## B4SbP3 (space group P-43m)
DFT (PBE) results
formation energy referenced to the F$\bar{4}$3m phases of BP and BSb: 119.4 meV atom⁻¹

## zinc-blende AlP, -0.8% biaxial strain in the (110) plane
HSE06@PBE results
calculated minimum direct band gap: 4.183 eV
measured: unstrained AlP (F-43m): smallest direct gap 3.62 eV (experimental value from Madelung's handbook)

## Sc2AlN3 (space group I4/mmm), +1.5% uniaxial strain along [001]
TASK results
calculated E$_{gap}$: 1.06 eV

## δ′-NNb (space group P6$_{3}$/mmc)
r2SCAN meta-GGA results
room-temperature resistivity: 18.1 μΩ cm
measured: NNb (cubic, Fm-3m): resistivity 58 μΩ cm

## CTiVW (space group P6$_{3}$mc)
DFT (PBEsol) results
remark: without LO-TO splitting
highest-frequency Γ mode without LO–TO splitting: 696 1/cm

## ordered In$_{0.25}$Sc$_{0.25}$Al$_{0.5}$N (space group I$\bar{4}$)
PET-MAD-S 1.6 (machine-learned potential) results
bulk modulus K: 171 GPa

## H-phase AlNTi$_{2}$, -1.2% biaxial strain in the (0001) plane
revPBE results
DOS near E$_{F}$ (about ±0.2 eV): 0.457 states/eV per atom

## HgPb$_{2}$Te$_{3}$ (space group P$\bar{3}$m1)
DFT (PBEsol) results
remark: without LO-TO splitting
highest-frequency Γ mode without LO–TO splitting: 110 1/cm

## TiMoGe2 (space group P4mm)
r2SCAN meta-GGA results
Debye temperature from elastic constants: 449.0 K

## rock-salt ScS (space group Fm-3m), +3% biaxial strain in the (111) plane
r2SCAN meta-GGA results
DOS near E$_{F}$ (about ±0.2 eV): 0.517 states/eV per atom
⟨v$_{F}$⟩: 7.239 10⁵ m/s
isotropically averaged Drude plasma energy: 6.403 eV
in-plane Drude plasma frequency: 6.385 eV
unscreened plasma frequency along c: 6.439 eV
(ρλ)_avg over directions: 9.162 10⁻¹⁶ Ω m²

## AlN$_{2}$P (space group P$\bar{4}$m2)
revTPSS results
DOS near E$_{F}$ (about ±0.2 eV): 0.216 states/eV per atom

## N$_{2}$TaV (space group P$\bar{6}$m2)
DFT (PBEsol) results
Debye temperature from elastic constants: 669.4 K

## As$_{2}$Ta (space group I4/mmm)
r2SCAN meta-GGA results
Debye temperature from elastic constants: 363.9 K

## OZn (space group F$\bar{4}$3m), -0.75% biaxial strain in the (001) plane
SCAN results
strain energy: 0.794 meV atom⁻¹
mean in-plane stress σ$_{∥}$ (positive = tensile): -1.108 GPa

## hexagonal MoP
WC results
DOS near E$_{F}$ (about ±0.2 eV): 0.391 states/eV per atom
⟨v$_{F}$⟩: 6.199 10⁵ m/s

## wurtzite CdSe (space group P6$_{3}$mc)
DFT-LDA results
calculated minimum direct band gap: 0.409 eV
measured: band gap 1.75 eV (wurtzite, 300 K)

## diamond (C), -0.8% uniaxial strain along [001]
DFT (PBEsol) results
electron band mass: 0.40 m_0
measured: unstrained C (diamond, Fd-3m): electron mass 0.386 m_e (single crystal, conductivity, time-resolved cyclotron resonance)

## AlB2-type VB2 (space group P6/mmm)
DFT (PBEsol) results
DOS near E$_{F}$ (about ±0.2 eV): 0.391 states/eV per atom
⟨v$_{F}$⟩: 5.029 10⁵ m/s
isotropically averaged Drude plasma energy: 6.165 eV
in-plane Drude plasma frequency: 5.882 eV
unscreened plasma frequency along c: 6.695 eV
(ρλ)_avg over directions: 7.113 10⁻¹⁶ Ω m²

## AlB2-type B$_{2}$Y (space group P6/mmm), -1% uniaxial strain along [11-20]
MACE-MPA-0 (machine-learned potential) results
lowest Γ-point phonon frequency excluding acoustic modes (imaginary reported as negative): 326.1 1/cm

## ordered Ga$_{0.5}$Al$_{0.5}$P (space group P$\bar{4}$m2)
PET-OMat-S (machine-learned potential) results
atomic volume: 20.9 Å³/atom

## A15 InNb$_{3}$
DFT (PBEsol) results
atomic volume: 18.2 Å³/atom
measured: volume 18.64 Å³/atom (diffraction)

## fluorite-type Cl$_{2}$Sr, -3% uniaxial strain along [111]
r2SCAN meta-GGA results
atomic volume: 28.3 Å³/atom
measured: unstrained Cl2Sr (Fm-3m): volume 28.30 Å³/atom (diffraction)

## β-CdH$_{2}$O$_{2}$
HSE06@PBE results
calculated minimum direct band gap: 3.683 eV

## β1-NiZn (space group P4/mmm)
AM05 results
in-plane ρλ product: 13.26 10⁻¹⁶ Ω m²
ρλ along the c-axis: 6.361 10⁻¹⁶ Ω m²

## CoSn$_{2}$ (space group I4/mcm)
DFT (PBEsol) results
ρλ along the c-axis: 19.77 10⁻¹⁶ Ω m²

## IrLaSi$_{3}$ (space group I4mm)
DFT (PBEsol) results
atomic volume: 17.8 Å³/atom
measured: volume 18.04 Å³/atom (diffraction)

## Na2PtH4 (space group I4/mmm), +2% biaxial strain in the (001) plane
HSE06 hybrid DFT results
calculated minimum direct band gap: 3.309 eV

## rock-salt HNa, at 12 GPa
DFT (PBEsol) results
bulk modulus K: 65 GPa
measured: HNa (Fm-3m): bulk modulus 19.4 GPa (powder, high-pressure X-ray diffraction)

## sulvanite-type Cu$_{3}$TaTe$_{4}$
r2SCAN meta-GGA results
calculated minimum direct band gap: 1.750 eV

## beta′-AgMg, at 5 GPa
DFT (PBEsol) results
DOS near E$_{F}$ (about ±0.2 eV): 0.275 states/eV per atom
⟨v$_{F}$⟩: 12.98 10⁵ m/s
isotropically averaged Drude plasma energy: 8.669 eV
(ρλ)_avg over directions: 8.885 10⁻¹⁶ Ω m²

## Pt3Au (space group Pm-3m)
DFT (PBEsol) results
bulk modulus K: 258 GPa

## CN$_{2}$VZr$_{2}$ (space group P3m1)
PET-MAD-S 1.6 (machine-learned potential) results
remark: without LO-TO splitting
highest-frequency Γ mode without LO–TO splitting: 627 1/cm